DFT results

According to PBEsol, the (101̄1) face of trigonal Te (space group P3₁21, trigonal) (t_film = 19.2 Å) has an average nearest-neighbor distance ⟨dNN⟩ of 2.893 Å, a film thickness (nucleus to nucleus) of 15.98 Å and a minimum interatomic distance of 2.817 Å.

At the SevenNet-0 (machine-learned potential) level, monoclinic Al₅Cu₄Ni (space group C2/m, monoclinic) shows a transverse acoustic velocity vT in polycrystalline form of 2.354 km/s and a θD from elastic constants of 330.0 K.

According to PBEsol, the (100) face of orthorhombic InGaAlAs₃ (space group Imm2, orthorhombic) (t_film = 4.1 Å) has a surface energy per unit area of 0.6 J m-2.

According to MACE-MPA-0 (machine-learned potential), cubic ordered TlBr₀.₂₅Cl₀.₇₅ (space group Pm3̄m, cubic) has an E_form of -1.1 eV/atom.

At the PBE level, neutral Cu at an interstitial site in antifluorite K₂O (supercell of 48 atoms) shows a total spin moment ms of the cell of 1 μ_B and a largest atomic spin magnetic moment of 0.391 μ_B.

According to PBE+D3(BJ), In2Ga2Se3Te (space group P3m1) has a cell parameter a of 3.966 Å and a cell length c of 16.40 Å.

At the PBE0@PBE level, the (112̄0) face of trigonal GaAl₂Sb₃ (space group P3m1, trigonal) (t_film = 8.8 Å) shows an E_vac − E_VBM of 5.4 eV.

At the PET-MAD-S 1.6 (machine-learned potential) level, neutral H at an interstitial site in tetragonal SrN₂ (space group I4/mmm, tetragonal) (supercell of 24 atoms, under nitrogen-rich conditions) shows a defect formation energy of 0.6 eV.

At the PBE level, the (001) face of orthorhombic ordered Si₀.₅Sn₀.₅ (space group Pmma, orthorhombic) (H-capped slab of thickness 18.1 Å) (remark: doubtful: the gap is so narrow that the bands may be crossed or inverted) shows a calculated minimum direct band gap of 0.087 eV.

According to r2SCAN+rVV10, the (110) surface of Cr2In (space group I4/mmm) (8.5 Å film) (remark: doubtful: it includes the strain energy of another functional's geometry) has a surface energy per unit area of 1.7 J m-2.

According to Stillinger-Weber (force field), cubic ordered CdTe₀.₂₅Se₀.₇₅ (space group P4̄3m, cubic) has a volume of 29 Å^3/atom.

At the HSE06@PBE level, monoclinic Ga₂AlPAs₂ (space group Cm, monoclinic) shows a calculated minimum direct band gap of 2.124 eV.

According to PBEsol, tetragonal RbMnTe₂ (space group I4̄m2, tetragonal) has a volume of 33 Å^3/atom.

At the LAK level, rutile VO2 (space group P42/mnm) shows a near-Fermi-level density of states (DOS, window half-width ≈ 0.4 eV) of 0.430 states/eV per atom, a spin polarization P close to the Fermi level of 99.76 % and a largest atomic spin magnetic moment of 1.117 μ_B.

According to PBEsol, an Al dopant on a Sc site (site 1 of 3) in monoclinic YSc₅N₆ (space group P2/m, monoclinic) (substituted fraction x = 1/10) has a substitution energy of 2.3 eV.

According to PBE+D3, a neutral vacancy on the N sublattice (next to 3 Si and 1 Zn) in trigonal ZnSiN₂ (space group P3m1, trigonal) (supercell of 36 atoms) has a total spin moment ms of the cell of 1 μ_B and a largest atomic spin magnetic moment of 0.247 μ_B.

At the PBEsol level, the (112̄0) face of trigonal NiAgIn (space group P3m1, trigonal) (t_film = 4.4 Å) shows a work function Φ of 4.5 eV.

In the lab, Ga0.75Al0.25As (alloy, F-43m) shows a band gap of 1.81 eV (film, 300 K, direct, reflectivity). According to PBE0@PBE, Ga3AlAs4 (space group P3m1) has a calculated minimum direct band gap of 1.746 eV.

At the r2SCAN level, neutral Li at an interstitial site in cubic Hf₃N₄ (space group I4̄3d, cubic) (supercell of 28 atoms) shows a displacement d_max of the most displaced host atom of 0.191 Å.

According to PBE, tetragonal AlNi (space group P4/mmm, tetragonal) has a near-Fermi-level density of states (DOS, window half-width ≈ 0.4 eV) of 0.437 states/eV per atom, a ħω_p (directional average) of 7.194 eV, a ħω_p,ab of 7.247 eV, a bare c-axis plasma frequency ωp,c of 7.087 eV, a directionally averaged resistivity–mean free path product of 7.277 10⁻¹⁶ Ω m² and a ρ0λ within the basal plane of 7.259 10⁻¹⁶ Ω m².

Experiment gives WS2 (R3m) an optical gap of 2.02 eV (film, 1 layer, photoluminescence band centre). At the PBE+D3(BJ) level, a 2D form of 3R-WS₂ (3L) shows a calculated bandgap energy of 1.1 eV.

According to LAK, rhombohedral ordered Sn₀.₂₅Si₁.₂₅Ge₀.₅C (space group R3, rhombohedral) has a calculated largest Eg near the Fermi energy of 1.160 eV and a calculated energy separation between the highest filled and lowest empty states of 1.160 eV.

At the PBEsol level, neutral Pb on the Ag site (3-fold site) in trigonal Ag₅Pb₂O₆ (space group P3̄1m, trigonal) (26-atom supercell, referenced to the pure elements) shows a defect formation energy of -0.7 eV.

According to LDA, the (001) surface of alpha-ZrSi (space group Pnma) (7.9 Å film) has a near-Fermi-level density of states (DOS, window half-width ≈ 0.2 eV) of 0.923 states/eV per atom.

According to PBE, the (010) face of orthorhombic YbBiSb (space group Amm2, orthorhombic) (t_film = 6.9 Å) has an average nearest-neighbor distance ⟨dNN⟩ of 3.175 Å, a film thickness (nucleus to nucleus) of 4.976 Å and a minimum interatomic distance of 3.023 Å.

At the PBEsol+D3 level, Zn substituting for Al in In2AlAsSb2 (space group Imm2) (under -4.5% of biaxial strain in the (001) plane ({001} on the underlying tetragonal axes), 1 in 5) shows a calculated energy separation between the highest filled and lowest empty states of 0.000 eV.

According to PBE, tetragonal La₂AlFeO₆ (space group P4/mmm, tetragonal) has a magnetic moment of 0.1 Bohr magnetons per atom.

At the HSE06@PBE level, the (010) face of monoclinic ordered Cd₀.₅Zn₀.₅Te (space group Cm, monoclinic) (t_film = 4.4 Å) shows a calculated minimum direct band gap of 2.862 eV.

At the mBJ level, a N dopant on an O site (site 3 of 3) in tetragonal Pb₂ZrGeO₆ (space group I4mm, tetragonal) (8.33% N substitution) shows a total spin moment ms of the cell of 1 μ_B and a largest atomic spin magnetic moment of 0.730 μ_B.

According to MACE-MPA-0 (machine-learned potential), neutral H at an interstitial site in zinc-blende GaN (space group F4̄3m, cubic) (supercell of 32 atoms, under gallium-rich conditions) has a defect formation energy of 1.3 eV.

At the PBEsol level, a neutral Sn vacancy in anatase-type SnO2 (space group I41/amd) (30-atom cell, O-rich) (remark: doubtful: it includes the strain energy of another functional's geometry) shows a defect formation energy of 7.0 eV.

According to PET-OMat-S (machine-learned potential), a Br dopant on a Te site (next to 3 V) in trigonal WVS₂Te₂ (space group P3m1, trigonal) (substituted fraction x = 1/8) (remark: doubtful: it includes the strain energy of another functional's geometry) has a substitution energy of -0.6 eV.